Calculated properties

La2AuTe [Cmcm]
functional: r²SCAN+rVV10
La 5d PDOS per atom integrated over occupied states: 2.2
occupied La 5d band center relative to the Fermi level: -2.49 eV
La 4f PDOS per atom integrated over occupied states: 0.2
occupied La 4f band center relative to the Fermi level: -2.26 eV
Au 5d PDOS per atom integrated over occupied states: 9.5
occupied Au 5d band center relative to the Fermi level: -4.94 eV

RbYHgBr6 [P-31c]
functional: r²SCAN+rVV10
E_hull: 46 meV/atom
cohesive energy: 3.20 eV/atom
density: 4.31 g/cm^3
formation energy per atom including spin-orbit coupling: -1.548 eV/atom

FrIBr6 [C2/m]
functional: r²SCAN+rVV10
conduction-band density-of-states effective mass: 2.8 m0
effective conduction band density of states (300 K): 1.2e+20 per cm³
spacing of the two lowest CBs: 0.09 eV
effective mass of holes: 0.64 m0
density of states effective mass of holes: 0.83 m0
NV (300 K): 1.9e+19 per cm³

FeAsO4 [P6422]
functional: r²SCAN+U
volume per atom: 17.9 Å³/atom
lab value: FeAsO4 (P21/c): volume 12.36 Å³/atom (diffraction)